When Cu2BeSnTe4 [I-4] is calculated with r2SCANh, the average volume per atom is 27.0 Å³/atom.

When BaNb4O10 [P1] is calculated with DFT-r2SCAN, the average volume per atom is 13.6 Å³/atom.

When Bi2CuO4 (P4/ncc) is measured, the volume is 15.04 Å³/atom (diffraction). We ran r2SCAN+rVV10 on kusachiite (bismuth cuprate) and found that its average volume per atom is 14.7 Å³/atom.

We ran r2SCAN+rVV10 on In<sub>2</sub>ScCl<sub>5</sub> [C2/c, No. 15] and found that its average volume per atom is 26.6 Å³/atom.

We ran r2SCANh on cesium pentatitanate (Cs<sub>2</sub>Ti<sub>5</sub>O<sub>11</sub>) [C2/m, No. 12] and found that its average volume per atom is 14.9 Å³/atom.

Experiment gives BaMnPF (P4/nmm) a volume of 20.75 Å³/atom (293 K, diffraction). When BaMnPF [P4/nmm] is calculated with DFT-r2SCAN, the average volume per atom is 20.7 Å³/atom.

When AlNi<sub>4</sub>Si<sub>3</sub> [R3, No. 146] is calculated with DFT-PBEsol, the average volume per atom is 11.3 Å³/atom.

Experimentally, TbS (Fm-3m) has a volume of 20.98 Å³/atom (diffraction). We ran DFT-r2SCAN on terbium monosulfide (TbS) [Fm-3m, No. 225] and found that its average volume per atom is 21.2 Å³/atom.

When Ca3Ga2N4 [C2/c] is calculated with DFT-r2SCAN, the average volume per atom is 13.6 Å³/atom.

Experiment gives CaNiGa2 (Cmcm) a volume of 18.29 Å³/atom (293 K, diffraction). We ran DFT-r2SCAN on CaNiGa2 [Cmcm] and found that its average volume per atom is 18.0 Å³/atom.

In the lab, Hf3N4 (I-43d) shows a volume of 10.75 Å³/atom (diffraction). When Hf3N4 [Cmcm] is calculated with DFT-r2SCAN, the average volume per atom is 11.9 Å³/atom.

When TaNdCa<sub>2</sub>O<sub>6</sub> [Pc, No. 7] is calculated with DFT-r2SCAN, the average volume per atom is 13.4 Å³/atom.

We ran r2SCAN+U on MnMg<sub>14</sub>CaO<sub>16</sub> [P4/mmm, No. 123] and found that its average volume per atom is 9.7 Å³/atom.

In experiments on GeSe (Pnma), the volume is 22.91 Å³/atom (diffraction). We ran DFT-r2SCAN on germanium(II) selenide (GeSe) [R3m, No. 160] and found that its average volume per atom is 23.8 Å³/atom.

As measured, SnTl2As2S6 (P-3) has a volume of 25.17 Å³/atom (diffraction). When erniggliite (SnTl<sub>2</sub>As<sub>2</sub>S<sub>6</sub>) is calculated with r2SCAN+rVV10, the average volume per atom is 25.2 Å³/atom.

We ran DFT-r2SCAN on NdPd4As2 [P42/mnm] and found that its average volume per atom is 17.5 Å³/atom.

We ran DFT-r2SCAN on TaHfC [Pnma, No. 62] and found that its average volume per atom is 14.9 Å³/atom.

When SnCdAsP [Cc, No. 9] is calculated with DFT-r2SCAN, the average volume per atom is 26.9 Å³/atom.

We ran DFT-r2SCAN on CoPd5 [Cmmm] and found that its average volume per atom is 14.5 Å³/atom.

We ran DFT-r2SCAN on Ca2In2O5 [Pnma] and found that its average volume per atom is 14.2 Å³/atom.

When MgCu2-type Rh<sub>2</sub>Ba is calculated with DFT-r2SCAN, the average volume per atom is 20.2 Å³/atom.

When Cs3OsO4 [I4/mmm] is calculated with DFT-r2SCAN, the average volume per atom is 23.2 Å³/atom.

When YCI (C2/m) is measured, the volume is 24.03 Å³/atom (diffraction). When YCI [C2/m, No. 12] is calculated with optB86b-vdW, the average volume per atom is 24.4 Å³/atom.

When ZnSe (F-43m) is measured, the volume is 22.76 Å³/atom (diffraction). We ran DFT-r2SCAN on zinc-blende ZnSe [F-43m, No. 216] and found that its average volume per atom is 22.8 Å³/atom.